Computed values

hexagonal SnCdCa (No. 194)
functional: PBEsol
volume: 25.6 Å³ per atom

tetragonal NbTiSi2As2 (No. 99)
functional: r2SCAN
volume: 15.9 Å³ per atom

tetragonal MoZr4N4 (No. 87)
functional: SOGGA
volume: 12.4 Å³ per atom

rhombohedral ordered Sn0.1Ge0.3Si0.6 (No. 160)
functional: r2SCAN
volume: 22.2 Å³ per atom

tetragonal GaPd5Zr (No. 123), -2% uniaxial strain along [001]
functional: PET-OMat-S (machine-learned potential)
volume: 16.4 Å³ per atom

C17H15NO4 (P1), at 6 GPa
functional: r²SCAN+D3(BJ)
remark: doubtful: the cell isn't fully relaxed
volume: 7.5 Å³ per atom
measured: C17H15NO4 (P1) at ambient pressure: volume = 10.02 Å³/atom (293 K, diffraction)

orthorhombic Al3Cu3MoNb (No. 25), -2.4% uniaxial strain along [001]
functional: r2SCAN
volume: 14.1 Å³ per atom

CH3N3O2Se (P-1), at 4 GPa
functional: LDA
volume: 9.5 Å³ per atom

orthorhombic Ir4Sc3HfCa2 (No. 21)
functional: r2SCAN
volume: 21.7 Å³ per atom

Ni5GeSi (P4/mmm), +1% biaxial strain in the (110) plane
functional: PET-OMat-S (machine-learned potential)
volume: 11.9 Å³ per atom

orthorhombic Cu4Ag3Pt (No. 25)
functional: SevenNet-0 (machine-learned potential)
volume: 14.7 Å³ per atom

rhombohedral Ga4NiCo2Y (No. 166), -0.5% uniaxial strain along [0001]
functional: MACE-MPA-0 (machine-learned potential)
volume: 15.2 Å³ per atom

RbLiIrF6 (P312)
functional: SevenNet-0 (machine-learned potential)
volume: 17.1 Å³ per atom

triclinic AgNaI6 (No. 2), -0.75% biaxial strain in the (001) plane
functional: HSE06
volume: 46.3 Å³ per atom

monoclinic AlScIn2O6 (No. 12)
functional: CAM-B3LYP
volume: 11.0 Å³ per atom

SnSiO4 (P63)
functional: PBEsol
volume: 19.2 Å³ per atom